Calculated properties

CdMnTe₂ (space group Cm); PBE; max. atomic spin moment ms: 4.660 Bohr magnetons
AgFeTaO₄ (space group P4₃22); PBE+U; max. atomic spin moment ms: 3.740 Bohr magnetons
spinel Co₃O₄, at 4.5 GPa; PBEsol+U; max. atomic spin moment ms: 2.955 Bohr magnetons; vs experiment: Co3O4 (Fd-3m) at ambient pressure: ordered moment = 3.25 μB (for Co, 4.2 K, Co2+ site)
Ni3Al2TiO8 (space group Pmc21); PBE+U; max. atomic spin moment ms: 1.780 Bohr magnetons
RbK₂VO₄ (space group P1̄); PBE+U; max. atomic spin moment ms: 0.000 Bohr magnetons
MgMn₂Te₃ (space group P3̄m1); PBE; max. atomic spin moment ms: 4.219 Bohr magnetons
Cs₂Co₂O₃ (space group Pnma); r2SCAN; max. atomic spin moment ms: 2.410 Bohr magnetons
RbNa₃Mn₂F₁₂ (space group P4̄m2); PBE+U; max. atomic spin moment ms: 2.970 Bohr magnetons
K₂MnS₂ (space group Ibam), on the lattice of Rb2MnS2; PBE; max. atomic spin moment ms: 4.100 Bohr magnetons; vs experiment: unstrained K2MnS2 (orthorhombic K2MnS2 type, Ibam): ordered moment = 2.279 μB (single crystal, for Mn, 4 K, single-crystal neutron diffraction)
Ni₂SbO₅ (space group I4₁/amd); r2SCAN; max. atomic spin moment ms: 1.430 Bohr magnetons
Mn₂Sb₂O₅ (space group P3̄m1), at 1.5 GPa; rev-vdW-DF2; max. atomic spin moment ms: 4.388 Bohr magnetons
ilmenite NiTiO3 (space group R-3); PBE+U; max. atomic spin moment ms: 1.743 Bohr magnetons; vs experiment: ordered moment = 2.25 μB (powder, for Ni, neutron diffraction)
CrGaS₂Br₂, isolated sheet; HSE06; max. atomic spin moment ms: 2.996 Bohr magnetons
CaNi₈Si₃ (space group C2/c); PBE; max. atomic spin moment ms: 0.000 Bohr magnetons
CoCrS₂Br₂, isolated sheet; PBE; max. atomic spin moment ms: 2.659 Bohr magnetons
LiFeF₄ (space group I4₁/amd), at 7.5 GPa; PBE (remark: not the ground state); max. atomic spin moment ms: 3.827 Bohr magnetons
LiCdCoF₆ (space group P3̄1c), spins ferromagnetic; PBE; max. atomic spin moment ms: 2.990 Bohr magnetons
NaVO2 (space group R-3m), -1.5% biaxial strain in the (001) plane; PBEsol (remark: not the ground state); max. atomic spin moment ms: 1.616 Bohr magnetons; elastic strain energy: 3.903 meV/atom; half-trace of the in-plane stress tensor (compression negative): -2.236 GPa; vs experiment: unstrained NaVO2 (C2/m): ordered moment = 0.98 μB (powder, for V)
HfVS₄ (space group C2/m), spins alternating (010) planes; HSEsol; max. atomic spin moment ms: 1.317 Bohr magnetons
NbZrCrN₃ (space group I4mm); PBE (remark: doubtful: differences from other cells or methods may come from unequal k-meshes, smearings or other settings); max. atomic spin moment ms: 2.175 Bohr magnetons
NbFeB (space group P6̄2m); MS2 (remark: doubtful); max. atomic spin moment ms: 0.610 Bohr magnetons
Ni (space group Fm3̄m); PBEsol; max. atomic spin moment ms: 0.616 Bohr magnetons; isotropic aggregate VS: 3.354 km s⁻¹; elastic-constant Debye temperature TD: 511.3 K; vs experiment: ordered moment = 0.62 μB (for Ni, neutron scattering), transverse speed of sound = 3 km/s (approximate), Debye temperature = 456 K (calorimetric, low-temperature limit)
HfZrNiGe₄ (space group Cmcm); PBE; max. atomic spin moment ms: 0.000 Bohr magnetons
NaMnHg2F7 (space group Imma); PBE+U; max. atomic spin moment ms: 4.690 Bohr magnetons
MgCo2O3 (space group P3m1); PBE; max. atomic spin moment ms: 2.547 Bohr magnetons
Li₄ScMn₃O₈ (space group C2/m); r2SCAN; max. atomic spin moment ms: 3.710 Bohr magnetons
Cu₄Cr₃NiO₈ (space group C2/m); r2SCAN; max. atomic spin moment ms: 2.900 Bohr magnetons
K3CoNiO4 (space group Cmcm); r2SCAN; max. atomic spin moment ms: 1.620 Bohr magnetons
ScV₄Cu₃O₁₂ (space group C2/m); r2SCAN; max. atomic spin moment ms: 1.140 Bohr magnetons
spinel CoCr2O4 (space group Fd-3m); r2SCAN; max. atomic spin moment ms: 2.880 Bohr magnetons
TiMnO₄ (space group Pmn2₁); PBE (remark: not the ground state); max. atomic spin moment ms: 2.928 Bohr magnetons
Na₂CrV₂O₈ (space group Pba2); r2SCAN; max. atomic spin moment ms: 1.920 Bohr magnetons